DFT results

We ran MACE-MPA-0 (machine-learned potential) on monoclinic Cd₂SSe in C2/m and found that its cell volume per atom is 22.3 Å^3/atom.
We ran GGA-PBE on tetragonal CdZn₄Te₅ in I4̄m2 and found that its cell volume per atom is 30.8 Å^3/atom.
We ran r²SCAN on orthorhombic Ru₂Si in Pnma and found that its cell volume per atom is 13.0 Å^3/atom.
We ran GGA-PBEsol on rhombohedral RuNiGe₄ in R3̄m and found that its cell volume per atom is 15.9 Å^3/atom.
We ran GGA-PBEsol on trigonal Ga₃NPAs in P3m1 and found that its cell volume per atom is 17.9 Å^3/atom.
When Ge9Si in R3m (-1% biaxial strain in the (0001) plane) is calculated with r²SCAN, the cell volume per atom is 22.2 Å^3/atom.
When monoclinic Na₂In₂GeS₆ in Cc is calculated with PET-OMAD-S (machine-learned potential), the cell volume per atom is 25.3 Å^3/atom. In the lab, Na2In2GeS6 (Cc) shows a volume of 25.07 Å³/atom (293 K, diffraction).
When cubic iron aluminate (FeAl₂O₄) in Fd3̄m is calculated with PET-OMat-S (machine-learned potential), the cell volume per atom is 10.0 Å^3/atom. In the lab, FeAl2O4 (Fd-3m) shows a volume of 9.69 Å³/atom (diffraction).
When hexagonal Sc₂LuAlO₆ in P6̄m2 (+1.5% axial strain in the [0001] direction) is calculated with PET-OMat-S (machine-learned potential), the cell volume per atom is 12.3 Å^3/atom.
We ran r²SCAN on trigonal Mg₄S₃Te in P3m1 and found that its cell volume per atom is 25.0 Å^3/atom.
When CsRbSiBrI5 in Imm2 is calculated with r²SCAN, the cell volume per atom is 41.0 Å^3/atom.
When hcp molybdenum is calculated with r²SCAN, the cell volume per atom is 16.0 Å^3/atom. In the lab, Mo (Im-3m) shows a volume of 15.58 Å³/atom (diffraction).
When hexagonal AlB₅As₆ in P6̄m2 is calculated with PBE+D3(BJ), the cell volume per atom is 19.1 Å^3/atom.
When orthorhombic TlGaPAs in Pmm2 (+2% axial strain in the [001] direction) is calculated with GGA-PBEsol, the cell volume per atom is 24.9 Å^3/atom.
We ran PET-MAD-S 1.6 (machine-learned potential) on h-MgO in P63/mmc and found that its cell volume per atom is 11.0 Å^3/atom. When MgO (Fm-3m) is measured, the volume is 9.28 Å³/atom (77 K, diffraction).
We ran PET-OMAD-S (machine-learned potential) on monoclinic Y₆ScGaN₈ in P2/m (-1.2% isotropic strain within the (001) plane) and found that its cell volume per atom is 13.1 Å^3/atom.
When rhombohedral Au₂Bi₂PNCl₂ in R3m is calculated with rVV10, the cell volume per atom is 24.9 Å^3/atom.
We ran rev-vdW-DF2 on trigonal WMoTe₄ in P3̄m1 and found that its cell volume per atom is 25.4 Å^3/atom.
When cubic Mn₆FePd in Pm3̄ is calculated with PET-OMat-S (machine-learned potential) (remark: not the ground state), the cell volume per atom is 11.6 Å^3/atom.
We ran GGA-PBEsol on rhombohedral PbSnSSe in R3m (-0.8% isotropic strain within the (0001) plane) and found that its cell volume per atom is 25.8 Å^3/atom.
When C in Fd-3m (+3% biaxial strain in the (110) plane) is calculated with GGA-PBE, the cell volume per atom is 6.0 Å^3/atom. Experimentally, unstrained C (Fd-3m) has a volume of 5.67 Å³/atom (diffraction).
When ThCr2Si2-type BaRh₂As₂ in I4/mmm (+2% axial strain in the [100] direction) is calculated with PET-MAD-S 1.6 (machine-learned potential), the cell volume per atom is 21.7 Å^3/atom.
When monoclinic RbKDy₂S₄ in C2/m (-1% isotropic strain within the (001) plane) is calculated with SevenNet-0 (machine-learned potential), the cell volume per atom is 26.7 Å^3/atom.
We ran PBEsol+D3 on trigonal Zn₆SeS₂Te₃ in P31m and found that its cell volume per atom is 23.9 Å^3/atom.